We ran LDA on Ta3N5 (space group Imm2) and found that its average volume per atom is 11.2 A^3/atom. As measured, Ta3N5 (Cmcm) has a volume of 12.73 Å³/atom (diffraction).
We ran MACE-MPA-0 (machine-learned potential) on rock salt scandium monoselenide (under uniaxial strain of +2.4% in the [111] direction) and found that its average volume per atom is 20.5 A^3/atom. As measured, unstrained ScSe (Fm-3m) has a volume of 20.09 Å³/atom (diffraction).
When rhombohedral ScAl2GaO6 (space group R3) is calculated with MACE-MPA-0 (machine-learned potential), the average volume per atom is 9.8 A^3/atom.
When rhombohedral Ti2CN (space group R-3m) (+3% biaxial strain parallel to (0001)) is calculated with r²SCAN, the average volume per atom is 10.3 A^3/atom.
When NaMoC3 (space group Pm-3m) is calculated with LDA, the average volume per atom is 13.4 A^3/atom.
When cubic strontium zirconium oxide is calculated with r²SCAN, the average volume per atom is 14.3 A^3/atom. As measured, SrZrO3 (Pnma) has a volume of 13.79 Å³/atom (diffraction).
When rock salt lithium hydride is calculated with MACE-MPA-0 (machine-learned potential), the average volume per atom is 8.0 A^3/atom. In experiments on LiH (Fm-3m), the volume is 8.45 Å³/atom (diffraction).
When SnSi7C4 (space group P3m1) is calculated with GFN1-xTB (tight binding), the average volume per atom is 14.2 A^3/atom.
When monoclinic CuSbBr4 (space group P2/m) is calculated with LDA, the average volume per atom is 26.2 A^3/atom.
We ran SevenNet-l3i5+D3(BJ) (machine-learned potential) on SnSiO3 (space group Cm) and found that its average volume per atom is 12.7 A^3/atom.
We ran MACE-MPA-0 (machine-learned potential) on monoclinic Sc2AlGa3N6 (space group Pm) and found that its average volume per atom is 10.2 A^3/atom.
We ran PET-OMat-S (machine-learned potential) on orthorhombic TaNbMo2Al12 (space group Pmmm) and found that its average volume per atom is 15.6 A^3/atom.